DFT-PBEsol gives Li₃OI (space group Pm-3m, cubic) (remark: without LO-TO splitting) a top zone-centre optical mode of 379 cm⁻¹.
GFN1-xTB (tight binding) gives InGaAl₃P₅ (space group Imm2, orthorhombic) (remark: without LO-TO splitting) a top zone-centre optical mode of 406 cm⁻¹.
PET-OMAD-S (machine-learned potential) gives Cd2InGa3O8 (space group R-3m) (remark: without LO-TO splitting) a top zone-centre optical mode of 650 cm⁻¹.
PET-OMat-S (machine-learned potential) gives IrPtSn4 (space group P4/mmm) (-1.6% biaxial strain in the (001) plane) (remark: without LO-TO splitting) a top zone-centre optical mode of 170 cm⁻¹.
DFT-PBEsol gives HfZrCO (space group R3m, rhombohedral) (remark: without LO-TO splitting) a top zone-centre optical mode of 670 cm⁻¹.
DFT-r2SCAN gives Ga₅P₂As₂Sb (space group R3m, rhombohedral) (lattice fixed to that of In₅P₂As₂Sb) (remark: without LO-TO splitting) a top zone-centre optical mode of 284 cm⁻¹.
DFT-r2SCAN gives CdSnPAs (space group I2₁2₁2₁, orthorhombic) ((100) biaxial strain, ε = +2%) (remark: without LO-TO splitting) a top zone-centre optical mode of 315 cm⁻¹.
SevenNet-0 (machine-learned potential) gives CsCdAs (space group P4/nmm, tetragonal) (remark: without LO-TO splitting) a top zone-centre optical mode of 125 cm⁻¹.
DFT-PBEsol predicts that Na₂YBiTe₄ (space group P2/m, monoclinic) ((100) biaxial strain, ε = -2%) (remark: without LO-TO splitting) has a top zone-centre optical mode of 176 cm⁻¹.
DFT-HSE06 predicts that Ag₃VTe₄ (space group P-43m, cubic) ((110) biaxial strain, ε = +1%) (remark: without LO-TO splitting) has a top zone-centre optical mode of 271 cm⁻¹.
rVV10 gives Ag2Ga2S3Te (space group P3m1) (at 1 GPa) (remark: without LO-TO splitting) a top zone-centre optical mode of 238 cm⁻¹.
DFT-r2SCAN predicts that Y₂PtGe (space group Amm2, orthorhombic) (remark: without LO-TO splitting) has a top zone-centre optical mode of 193 cm⁻¹.
DFT-PBEsol predicts that MgHg₂S₃ (space group Cc, monoclinic) (+3.6% uniaxial deformation along [010]) (remark: without LO-TO splitting) has a top zone-centre optical mode of 335 cm⁻¹.
DFT-PBEsol predicts that SnGe₄SSe₄ (space group R3m, rhombohedral) (-2% uniaxial deformation along [0001]) (remark: doubtful: it relaxed to a cell whose proportions differ from the given one's by over 8%; without LO-TO splitting) has a top zone-centre optical mode of 230 cm⁻¹.
Stillinger-Weber (force field) gives Hg₃ZnSe₂Te₂ (space group R3m, rhombohedral) (remark: without LO-TO splitting) a top zone-centre optical mode of 269 cm⁻¹.
optB88-vdW predicts that Cs2BaSn2Te4 (space group C2/m) (remark: without LO-TO splitting) has a top zone-centre optical mode of 147 cm⁻¹.
PET-OMat-S (machine-learned potential) gives SrLiSi (space group P6₃/mmc, hexagonal) (remark: without LO-TO splitting) a top zone-centre optical mode of 342 cm⁻¹.
DFT-PBEsol predicts that CaZrF₆ (space group C2/m, monoclinic) (lattice fixed to that of CaTiF₆) (remark: without LO-TO splitting) has a top zone-centre optical mode of 631 cm⁻¹. Measurements on unstrained CaZrF6 (Fm-3m) find a highest zone-centre phonon of 637 cm⁻¹ (powder, 295 K, micro-Raman).
DFT-r2SCAN gives CsK₂BiF₆ (space group R3, rhombohedral) (remark: without LO-TO splitting) a top zone-centre optical mode of 423 cm⁻¹.
DFT-HSE06 predicts that BaSr₂Sb₂ (space group P-3m1, trigonal) (remark: without LO-TO splitting) has a top zone-centre optical mode of 135 cm⁻¹.
DFT-HSE06 gives Sc₂Zr₂CoNiZn₂ (space group I4mm, tetragonal) (remark: without LO-TO splitting) a top zone-centre optical mode of 256 cm⁻¹.
SOGGA11 predicts that CdTl2SiSe4 (space group I-42m) (remark: doubtful: it relaxed to a cell whose proportions differ from the given one's by over 8%; without LO-TO splitting) has a top zone-centre optical mode of 405 cm⁻¹.
DFT-PBEsol predicts that InGa₅Bi₆ (space group P3m1, trigonal) (at 4 GPa) (remark: without LO-TO splitting) has a top zone-centre optical mode of 203 cm⁻¹.
DFT-r2SCAN predicts that SnSi2 (space group I-4m2) (remark: without LO-TO splitting) has a top zone-centre optical mode of 444 cm⁻¹.